PBE+D3 predicts that Aurivillius-phase SrBi2Nb2O9 (Cmc2_1) has a highest zone-centre mode frequency (LO/TO splitting included) of 861 1/cm.

In experiments on CuFeS2 (I-42d), the ordered moment is 3.57 μB (for Fe, at 4.2 K, by neutron diffraction, on a powdered natural specimen). revPBE+D3 gives chalcopyrite CuFeS2 (remark: D3 may have made this false) a spin moment per Fe atom of 2.78 μB.

Experimentally, CsH (Fm-3m) has a band gap of 4.4 eV (at zero pressure). HSE06+D3 gives rock-salt CsH a calculated direct band gap of 3.17 eV.

rVV10 gives EuSe2 (I4/mcm) a calculated VBM–CBM gap of 0.00 eV.